DFT results

According to PBE0, a neutral Sb-on-P antisite in InGaPSb (I212121, #24) (32 atoms per supercell) has a calculated largest energy gap near the Fermi level of 1.489 eV and a calculated E_LUMO − E_HOMO of 1.489 eV.
At the HSEsol level, a neutral Sn-on-Cd antisite in CdSnO3 (R3c) (40-atom cell) shows a calculated largest energy gap near the Fermi level of 1.503 eV and a calculated E_LUMO − E_HOMO of 1.028 eV. Measurements on undoped CdSnO3 (perovskite) find a band gap of 3.0 eV.
According to DD-r2SCANH, MgCd3Se2Te2 (Cmm2, #35) has a calculated largest energy gap near the Fermi level of 2.144 eV and a calculated E_LUMO − E_HOMO of 2.144 eV.
According to HSE06 hybrid DFT, Al replacing Zn (site 2 of 2) in MgZnO2 (magnesium zinc oxide) (C222, #21) (1 in every 12 substituted) has a calculated largest energy gap near the Fermi level of 3.499 eV and a calculated E_LUMO − E_HOMO of 0.000 eV. As measured, Mg0.5Zn0.5O (alloy) has a band gap of 4.5 eV (film).
At the HSE06 hybrid DFT level, neutral interstitial Ti in TiGeO4 (Cm, #8) (36 atoms per supercell) shows a calculated largest energy gap near the Fermi level of 2.197 eV and a calculated E_LUMO − E_HOMO of 1.149 eV.
At the SG4 level, Sn replacing Ti in n = 2 Ruddlesden–Popper Sr3Ti2O7 (1 in every 8 substituted) shows a calculated largest energy gap near the Fermi level of 1.925 eV and a calculated E_LUMO − E_HOMO of 1.925 eV. In the lab, undoped Sr3Ti2O7 (I4/mmm) shows a band gap of 3.14 eV (powder, UV-visible diffuse reflectance).
According to HSE06 hybrid DFT, Bi substituting for Se (next to 6 Sn) in Sn2GeSeTe2 (P3m1) (1 in 6) has a calculated largest energy gap near the Fermi level of 0.314 eV and a calculated E_LUMO − E_HOMO of 0.000 eV.
According to r2SCAN+rVV10, a neutral Cl-on-Br antisite in RbTlClBr (P4/mmm, #123) (32 atoms per supercell) has a calculated largest energy gap near the Fermi level of 3.061 eV and a calculated E_LUMO − E_HOMO of 3.061 eV.